First-principles data

Q: What does PBE give for orthorhombic ZrSi3Ge4 (#38)?
A: The volume is 24 Å³ per atom.

Q: What does r²SCAN give for trigonal In3Te2S (#164) (-1.5% isotropic strain within the (0001) plane)?
A: The volume is 27 Å³ per atom.

Task: estimate the MACE-MPA-0 (machine-learned potential) result for Fe2Ga (Cmmm) (at 12 GPa).
Answer: volume 12 Å³ per atom

Task: estimate the LDA result for rhombohedral PbSnAs2 (#160) (at 2 gigapascals).
Answer: volume 31 Å³ per atom

Task: estimate the PBE+D3(BJ) result for monoclinic ordered Hf0.75Zr0.25Se2 (#12) (-0.8% isotropic strain within the (100) plane).
Answer: volume 24 Å³ per atom

Task: estimate the SevenNet-l3i5 (machine-learned potential) result for Co4Pd (Cmcm) (-3% uniaxial strain along [100]).
Answer: volume 12 Å³ per atom

Task: estimate the r²SCAN result for orthorhombic AuGaSTe (#69) (at 1 gigapascals).
Answer: volume 22 Å³ per atom

Q: What does PBEsol give for Hf2SnO6 (P-3m1)?
A: The volume is 11 Å³ per atom.

Task: estimate the PBE result for tetragonal Sc3InAl2N6 (#99).
Answer: volume 11 Å³ per atom

Task: estimate the rigid-ion Morse (force field) result for karrooite (magnesium dititanate) (#63) (+1% isotropic strain within the (001) plane).
Answer: volume 12 Å³ per atom
When unstrained MgTi2O5 (Cmcm) is measured, the volume is 11.37 Å³/atom (diffraction).

Q: What does PBE give for trigonal Mg3SbBi (#156) (+0.8% isotropic strain within the (0001) plane)?
A: The volume is 28 Å³ per atom.

Task: estimate the PBEsol result for rutile hafnium oxide (#136) (starting from the Imma phase).
Answer: volume 12 Å³ per atom
In experiments on HfO2 (P21/c), the volume is 11.53 Å³/atom (diffraction).